Computed values

At the DFT-LDA level, YF3 (Fm-3m) shows a volume of 10 Å^3/atom. In the lab, YF3 (Pnma) shows a volume of 11.95 Å³/atom (diffraction).

At the r2SCAN meta-GGA level, Zn2SrN2 (P2/m) (uniaxial strain ∥ [100]: -1.6%) shows a volume of 15 Å^3/atom.

According to GGA-PBE, In3AlP2As2 (R3m) (+1.5% uniaxial strain along [1-100]) has a volume of 27 Å^3/atom.

According to GGA-PBEsol, gamma-CuTi (P4/nmm) (biaxial ε_∥ = +1.5%, (001) plane) has a volume of 14 Å^3/atom. When unstrained CuTi (P4/nmm) is measured, the volume is 14.22 Å³/atom (diffraction).

According to MACE-MPA-0 (machine-learned potential), Al8Cu3Ir (C2) has a volume of 15 Å^3/atom.

At the GGA-PBE level, ordered Hf0.5Ti0.5Ge (Amm2) (biaxial ε_∥ = +3%, (001) plane) shows a volume of 18 Å^3/atom.

At the MACE-MPA-0 (machine-learned potential) level, ordered NiGe0.5Si0.5 (P21/m) shows a volume of 13 Å^3/atom.

According to GGA-PBE, WTiO5 (I4mm) (pressure: 20 GPa) has a volume of 14 Å^3/atom.

At the PET-OMat-S (machine-learned potential) level, ordered MgSe0.5S0.5 (P4/mmm) shows a volume of 19 Å^3/atom.

At the PBE+U level, Mn4Cr3CaO12 (Im-3) shows a volume of 11 Å^3/atom.

At the GGA-PBEsol level, zinc-blende CdTe (F-43m) shows a volume of 34 Å^3/atom. As measured, it has a volume of 34.01 Å³/atom (diffraction).

At the GGA-PBE level, RhHfGe (P-62m) (uniaxial strain ∥ [0001]: +2%) shows a volume of 17 Å^3/atom.

According to MACE-MPA-0 (machine-learned potential), Sn2Cu3Ni3 (R-3m) (pressure: 10 GPa) has a volume of 13 Å^3/atom.

According to GGA-PBE, LiBeP (P4/nmm) (+1.5% biaxial strain in the (001) plane) has a volume of 13 Å^3/atom. Measurements on unstrained LiBeP (P4/nmm) find a volume of 13.15 Å³/atom (diffraction).

At the GGA-PBEsol level, AlAuTeSe (P4/nmm) shows a volume of 22 Å^3/atom.

At the SCAN level, γ-Ge3N4 (Fd-3m) shows a volume of 10 Å^3/atom.

At the GGA-PBE level, InAgK2Cl6 (Fm-3m) shows a volume of 29 Å^3/atom.

At the PET-OMAD-S (machine-learned potential) level, Sn2La2O7 pyrochlore shows a volume of 14 Å^3/atom.

At the GGA-PBEsol level, PbSi3CGe3 (Pmm2) shows a volume of 20 Å^3/atom.

At the PET-OMat-S (machine-learned potential) level, Co3MnLi2O8 (R3m) shows a volume of 10 Å^3/atom.

At the GGA-PBEsol level, ZrHfBa2O6 (P4/mmm) shows a volume of 15 Å^3/atom.

According to DFT-LDA, Mg2GeSiN4 (Pc) (uniaxial strain ∥ [100]: +0.75%) has a volume of 11 Å^3/atom.

At the GGA-PBEsol level, stannite-type CdCu2SiTe4 (uniaxial strain ∥ [110]: +0.8%) shows a volume of 27 Å^3/atom.

According to EAM (force field), Mo2WTa2 (C2/m) (biaxial ε_∥ = +1.5%, (001) plane) has a volume of 17 Å^3/atom.